Q: What does r²SCAN give for Co2Ag3 (R-3m)?
A: The computed band gap is 0.00 eV.

Task: estimate the optPBE-vdW result for CsRbNiCl5 (Imm2).
Answer: largest local magnetic moment (spin contribution) 0.655 μ_B

Task: estimate the TM result for ZnTl3AsSe4 (P1) (-0.5% biaxial strain in the (001) plane).
Answer: computed lowest direct bandgap 0.289 eV

Task: estimate the r²SCAN result for Ti7FeN2 (Fm-3m) (remark: not the ground state).
Answer: formation energy -0.82 eV/atom

Q: What does SevenNet-l3i5 (machine-learned potential) give for BeCd5Se6 (P3m1)?
A: The bulk modulus B0 is 47 GPa.

Q: What does PET-MAD-S 1.6 (machine-learned potential) give for Pb2CdZnSe4 (P3m1)?
A: The cell volume per atom is 31.6 A^3/atom.

Task: estimate the PBEsol result for Zr2Ni4GaSb (P-3m1) (-2% strain applied along the [1-100] axis).
Answer: cell volume per atom 14.8 A^3/atom

Task: estimate the LDA result for Hf3TaAl2C2 (P3m1).
Answer: DOS within ~0.4 eV of EF 0.319 states/eV per atom

Q: What does HSE06 give for CoNiAl4O8 (F-43m) (remark: not the ground state)?
A: The largest local magnetic moment (spin contribution) is 2.688 μ_B.

Task: estimate the rSCAN result for m-HfO2.
Answer: hole effective mass (harmonic mean over directions) 2.464 mₑ

Task: estimate the PBEsol result for Au2PSe (R-3m).
Answer: cell volume per atom 18.2 A^3/atom

Q: What does r²SCAN give for Au4AgBi (C2/m)?
A: The mass density is 15.56 g/cm³, the mean nearest-neighbour (NN) spacing is 2.888 Å, the cell length a is 4.982 Å, the b lattice parameter is 10.04 Å, the c-axis lattice parameter is 4.843 Å and the lattice angle β of the conventional cell is 103.3 °.

Task: estimate the r²SCAN result for TaVNi6 (Pmm2).
Answer: cell volume per atom 11.5 A^3/atom

Task: estimate the r²SCAN50 result for BaNiO2 (Cmcm) (+0.8% biaxial strain parallel to (100)).
Answer: computed band gap 6.72 eV

Task: estimate the HSE06 result for La5Cd2Sn (I4/mcm) (-3.6% biaxial strain parallel to (001)).
Answer: cell volume per atom 32.7 A^3/atom

Q: What does HSE06 give for AgPtCuAl5 (P4mm) (uniaxially strained by +1.5% along [001], zero transverse strain)?
A: The DOS within ~0.2 eV of EF is 0.257 states/eV per atom.

Q: What does r²SCAN give for MgMoMn2B4 (Pmmm)?
A: The DOS within ~0.2 eV of EF is 0.433 states/eV per atom, the Voigt–Reuss–Hill shear modulus is 145.3 GPa, the Young's modulus E in the Hill approximation is 349.6 GPa, the Hill-averaged Poisson ratio is 0.202, the polycrystalline longitudinal sound velocity is 8.106 km s⁻¹ and the vt (polycrystal) is 4.951 km s⁻¹.

Task: estimate the PET-OMAD-S (machine-learned potential) result for D024 TiPt3 (+1% biaxial strain parallel to (10-10)).
Answer: strain-induced change in total energy 3.976 meV per atom and average in-plane normal stress (+ tensile, − compressive) 4.223 GPa

Q: What does MACE-MPA-0 (machine-learned potential) give for Ti3Ru2Cu (P-3m1)?
A: The elastic constant C44 is 50.35 GPa, the Hill-averaged Poisson ratio is 0.367, the polycrystalline longitudinal sound velocity is 5.678 km s⁻¹, the vt (polycrystal) is 2.602 km s⁻¹ and the elastic-constant Debye temperature TD is 357.6 K.

Q: What does CHGNet 0.3.0 (machine-learned potential) give for CeWO4 (C2/c)?
A: The Voigt–Reuss–Hill shear modulus is 37.27 GPa, the Young's modulus E in the Hill approximation is 99.27 GPa, the Hill-averaged Poisson ratio is 0.332, the polycrystalline longitudinal sound velocity is 4.304 km s⁻¹, the vt (polycrystal) is 2.159 km s⁻¹ and the elastic-constant Debye temperature TD is 303.3 K.

Q: What does r²SCAN-L give for MgZn3Se3Te (Amm2)?
A: The formation energy is -0.86 eV/atom.

Task: estimate the r²SCAN result for Pd5AuIn3 (P63/mcm) (under an applied pressure of 2.5 GPa).
Answer: cell volume per atom 16.7 A^3/atom

Experimentally, unstrained Fe (Im-3m) has a volume of 11.64 Å³/atom (10 K, diffraction).
Task: estimate the LDA result for bcc Fe (Im-3m) (-2.4% uniaxial strain along [111]).
Answer: cell volume per atom 10.4 A^3/atom

In the lab, La2CoO4 (Cmce) shows a = 3.896, c = 12.66 Å (distorted K2NiF4 type, pseudo-tetragonal cell, on the paper's own axes).
Q: What does PBEsol give for La2CoO4 (Cmce)?
A: The mass density is 7.367 g/cm³, the mean nearest-neighbour (NN) spacing is 2.129 Å, the cell length a is 5.299 Å, the b lattice parameter is 12.67 Å, the c-axis lattice parameter is 5.383 Å and the Co-site bond length averaged over the 4 nearest neighbours is 1.894 Å.

Task: estimate the r²SCAN result for MgTiZn (P4/nmm) (keeping the MgHfZn lattice).
Answer: mean nearest-neighbour (NN) spacing 2.814 Å and Ti-site bond length averaged over the 13 nearest neighbours 2.971 Å

Q: What does PBEsol give for IrSnTe (P21/c)?
A: The formation energy is -0.38 eV/atom.

Q: What does PBEsol give for In4BNP4 (R3m)?
A: The cell volume per atom is 20.4 A^3/atom.

Task: estimate the r²SCAN result for HfCu5Au4 (C2/m).
Answer: formation energy -0.15 eV/atom

Q: What does PBE0 give for Mg2TiGeO6 (C2/m)?
A: The computed band gap is 4.67 eV.

Q: What does r²SCAN give for Cs2PuO2Cl4 (C2/m)?
A: The net magnetic moment μ is 0.22 μ_B/atom.

Q: What does r²SCAN give for YCu2AlGa (I4mm) (at 10 GPa)?
A: The DOS within ~0.2 eV of EF is 0.456 states/eV per atom.

Task: estimate the PBEsol result for Al2ZrO5 (Cmcm).
Answer: vt (polycrystal) 4.317 km s⁻¹ and elastic-constant Debye temperature TD 642.9 K